Computed values

formula & symmetry & experimental value & method & volume [Å3/atom] \\
\hline
orthorhombic BaZn$_{2}$As$_{2}$ & - & volume = 23.19 Å³/atom (diffraction) & HSE06 & 23.4 \\
HfRu$_{2}$Si$_{2}$ & I4/mmm & - & r2SCAN & 15.3 \\
LiH3F4 & R3 & - & r2SCAN & 14.3 \\
TlP & P3$_{1}$21 & - & r2SCAN & 28.1 \\
Tl$_{2}$BiF$_{7}$ & Cm & - & r2SCAN & 17.0 \\
Ba$_{3}$SrO$_{4}$ & Pmmm & - & r2SCAN & 20.3 \\
CaTaN2 & Pmmn & - & r2SCAN & 12.0 \\
L10 CoNi & - & - & r2SCAN & 10.6 \\
Na$_{2}$Li$_{4}$Br$_{3}$Cl$_{3}$ & Cm & - & r2SCAN & 25.2 \\
CsCN3H4 & Pnma & - & r2SCAN & 11.3 \\
Be2PdS3 & P-4m2 & - & r2SCAN & 15.8 \\
WRe$_{2}$Al & Fm-3m & - & r2SCAN & 14.8 \\
CaTaO$_{3}$ & Cmcm & - & r²SCAN+rVV10 & 11.6 \\
Rb$_{2}$NaTlF$_{6}$ & Fm-3m & - & r²SCAN+rVV10 & 16.6 \\
Li$_{12}$Zn$_{3}$Al$_{3}$Sn$_{2}$ & R3m & - & r2SCAN & 15.8 \\
Li3AlCl6 & R3 & - & r²SCAN+rVV10 & 18.6 \\